## HfZrSnO6 in P3m1
SevenNet-0 (machine-learned potential) results
elastic modulus C44: 141.0 GPa
ν (Hill average): 0.321
longitudinal acoustic velocity (polycrystalline average): 6.409 km/s
vt (polycrystal): 3.289 km/s
Debye temperature from elastic constants: 488.5 K

## gold in Fm-3m
AM05 results
elastic modulus C44: 36.97 GPa
measured: C44 = 40 GPa (single crystal)

## FeCoSi in P-3m1
PET-OMat-S (machine-learned potential) results
elastic modulus C44: 70.74 GPa

## CeHgSn in P63mc
SevenNet-l3i5 (machine-learned potential) results
elastic modulus C44: 22.14 GPa
ν (Hill average): 0.370
longitudinal acoustic velocity (polycrystalline average): 2.800 km/s
vt (polycrystal): 1.270 km/s
Debye temperature from elastic constants: 140.6 K

## CoFePtNi9 in P4mm
MACE-MPA-0 (machine-learned potential) results
elastic modulus C44: 131.7 GPa

## rubidium molybdate in Fd-3m
PBE results
elastic modulus C44: 14.66 GPa
ν (Hill average): 0.290
longitudinal acoustic velocity (polycrystalline average): 4.004 km/s
vt (polycrystal): 2.178 km/s
Debye temperature from elastic constants: 264.7 K

## CdInAlO4 in R3m
MACE-MPA-0 (machine-learned potential) results
elastic modulus C44: 30.20 GPa
ν (Hill average): 0.366
longitudinal acoustic velocity (polycrystalline average): 5.796 km/s
vt (polycrystal): 2.661 km/s
Debye temperature from elastic constants: 382.7 K

## Hf2Zr3C5 in R-3m
MACE-MPA-0 (machine-learned potential) results
elastic modulus C44: 195.3 GPa
ν (Hill average): 0.218
longitudinal acoustic velocity (polycrystalline average): 7.767 km/s
vt (polycrystal): 4.666 km/s
Debye temperature from elastic constants: 654.0 K

## YScTe2 in R-3m
SevenNet-0 (machine-learned potential) results
elastic modulus C44: 40.10 GPa
ν (Hill average): 0.341
longitudinal acoustic velocity (polycrystalline average): 3.825 km/s
vt (polycrystal): 1.878 km/s
Debye temperature from elastic constants: 208.0 K

## β-Sn3N4 in P63/m
MACE-MPA-0+D3(BJ) (machine-learned potential) results
elastic modulus C44: 26.59 GPa

## Ti2AgCu in P4mm
MACE-MPA-0 (machine-learned potential) results
elastic modulus C44: 76.66 GPa
ν (Hill average): 0.341
longitudinal acoustic velocity (polycrystalline average): 4.799 km/s
vt (polycrystal): 2.358 km/s
Debye temperature from elastic constants: 313.2 K

## Ga2AlP2As in P3m1
GFN1-xTB (tight binding) results
elastic modulus C44: 31.04 GPa

## alpha-tungsten
r2SCAN results
elastic modulus C44: 147.6 GPa
ν (Hill average): 0.292
longitudinal acoustic velocity (polycrystalline average): 5.296 km/s
vt (polycrystal): 2.868 km/s
Debye temperature from elastic constants: 380.4 K
measured: C44 = 151 GPa (bcc, single crystal, 298 K), Poisson's ratio = 0.28 (polycrystal, 295 K), longitudinal speed of sound = 5.2 km/s (isotropic material), transverse speed of sound = 2870 m/s, or 2.87 km/s (bcc), Debye temperature = 400 K (compiled low-temperature limit)

## Li3CaMnP3 in R-3
PET-OMat-S (machine-learned potential) results
elastic modulus C44: 33.41 GPa
ν (Hill average): 0.253
longitudinal acoustic velocity (polycrystalline average): 5.807 km/s
vt (polycrystal): 3.338 km/s
Debye temperature from elastic constants: 421.2 K

## ScGaAl2O6 in R3
SevenNet-0 (machine-learned potential) results
elastic modulus C44: 82.63 GPa
ν (Hill average): 0.299
longitudinal acoustic velocity (polycrystalline average): 8.461 km/s
vt (polycrystal): 4.528 km/s
Debye temperature from elastic constants: 702.6 K

## rock-salt titanium carbide
PBEsol results
elastic modulus C44: 175.2 GPa
ν (Hill average): 0.212
longitudinal acoustic velocity (polycrystalline average): 10.21 km/s
vt (polycrystal): 6.169 km/s
Debye temperature from elastic constants: 946.0 K
measured: C44 = 177 GPa (single crystal), Poisson's ratio = 0.185, longitudinal speed of sound = 10.12 km/s (ceramic, ultrasonic pulse-echo), transverse speed of sound = 6.1 km/s (ceramic, 96% dense, pulse-echo ultrasonic), Debye temperature = 841 K